When tetragonal PbS (space group P4/ncc, tetragonal) is calculated with r2SCAN+rVV10, the E_f is -0.6 eV/atom. In experiments on PbS (Fm-3m), the formation enthalpy is -100.4 kJ/mol (298 K). When rhombohedral Bi20Se3 (space group R-3m, rhombohedral) is calculated with r2SCAN+D4, the E_f is -0.1 eV/atom. We ran r2SCAN on Ca4H5(NH)(NH2) (space group Cm) and found that its E_f is -0.7 eV/atom. We ran r2SCAN+rVV10 on monoclinic Eu3IrC4 (space group C2/m, monoclinic) and found that its E_f is -0.3 eV/atom. When orthorhombic Cs2LiAlAsP (space group Pbam, orthorhombic) is calculated with r2SCAN+rVV10, the E_f is -0.8 eV/atom. When monoclinic CsSc4Se6 (space group P2/m, monoclinic) is calculated with r2SCAN, the E_f is -1.9 eV/atom. We ran r2SCAN on tetragonal KSr5Ni8Zn4Ge7As5 (space group P4mm, tetragonal) and found that its E_f is -0.5 eV/atom. We ran HSE06+D3 on orthorhombic ZnBeTe2 (space group Pna2_1, orthorhombic) and found that its E_f is -0.5 eV/atom. When monoclinic InSbO2F4 (space group P2/c, monoclinic) is calculated with r2SCAN+rVV10, the E_f is -2.3 eV/atom. We ran r2SCAN on hexagonal Ir2CuB (space group P6_3/mmc, hexagonal) and found that its E_f is -0.1 eV/atom. We ran PBEsol on orthorhombic Al4Mo5ReN12 (space group Amm2, orthorhombic) and found that its E_f is -0.9 eV/atom. We ran r2SCAN on tetragonal K8Tl3MgTaO3F12 (space group I4mm, tetragonal) and found that its E_f is -2.8 eV/atom. When chalcopyrite TlCuS2 (space group I-42d, tetragonal) is calculated with HSE06, the E_f is -0.3 eV/atom. Experiment gives it a formation enthalpy of -93.59 kJ/mol (298 K, EMF with Cu4RbCl3I2 solid electrolyte). We ran r2SCAN+rVV10 on monoclinic AuP5O13 (space group P2_1, monoclinic) and found that its E_f is -2.0 eV/atom. We ran r2SCAN on orthorhombic MoO3 (space group Pmc2_1, orthorhombic) and found that its E_f is -2.1 eV/atom. As measured, MoO3 (Pnma) has a formation enthalpy of -745.3 kJ/mol (298 K, Kubaschewski thermochemical tables). When Co8Ir15Zn9 (space group P3m1) is calculated with r2SCAN, the E_f is -0.1 eV/atom. We ran r2SCAN on ZnGeN2 (space group P-62m) and found that its E_f is -0.2 eV/atom. When tetragonal ordered Ge0.5Si0.5Se2 (space group I-4, tetragonal) is calculated with r2SCAN, the E_f is -0.4 eV/atom. We ran r2SCAN on Mg2SiO4 (space group Pmma) and found that its E_f is -3.0 eV/atom. In the lab, Mg2SiO4 (forsterite, Pnma) shows a formation enthalpy of -2178.5 kJ/mol (298 K). When tetragonal Ag3Sn5P6 (space group I-42m, tetragonal) is calculated with r2SCAN, the E_f is 0.0 eV/atom. We ran LAK on Mg12Be12Al3Si22P47 (space group P1) (no spin) and found that its E_f is -0.4 eV/atom. When orthorhombic Na2GeSeS2 (space group Cmc2_1, orthorhombic) is calculated with r2SCAN, the E_f is -0.9 eV/atom. When tetragonal Sr4TiO6 (space group I4/mmm, tetragonal) is calculated with r2SCAN, the E_f is -3.2 eV/atom. When tetragonal Ca5Y2O7 (space group I4/mmm, tetragonal) is calculated with HSE06, the E_f is -2.9 eV/atom. When ThPd3 (space group R-3m) is calculated with r2SCAN, the E_f is -0.9 eV/atom. Experiment gives ThPd3 (P63/mmc) a formation enthalpy of -344 kJ/mol, or -0.892 eV per atom (give or take 0.033, by high-temperature direct synthesis calorimetry). When Ta3CdP2S2 (space group P-62m) is calculated with r2SCAN, the E_f is -1.0 eV/atom. We ran r2SCAN on NiPt2O6 (space group Pnnm) (no spin) and found that its E_f is -0.7 eV/atom. We ran r2SCAN+rVV10 on tetragonal AgGa5Se8 (space group I-4, tetragonal) and found that its E_f is -0.6 eV/atom. We ran r2SCAN on triclinic BePtBr6 (space group P1, triclinic) and found that its E_f is -0.6 eV/atom. When orthorhombic VNiB3 (space group Pmma, orthorhombic) is calculated with r2SCAN, the E_f is -0.6 eV/atom. When tetragonal Ca2TiO4 (space group I4/mmm, tetragonal) is calculated with r2SCAN+rVV10, the E_f is -3.4 eV/atom. We ran HSE06+D3 on rhombohedral HgW2Te4 (space group R-3m, rhombohedral) and found that its E_f is -0.1 eV/atom.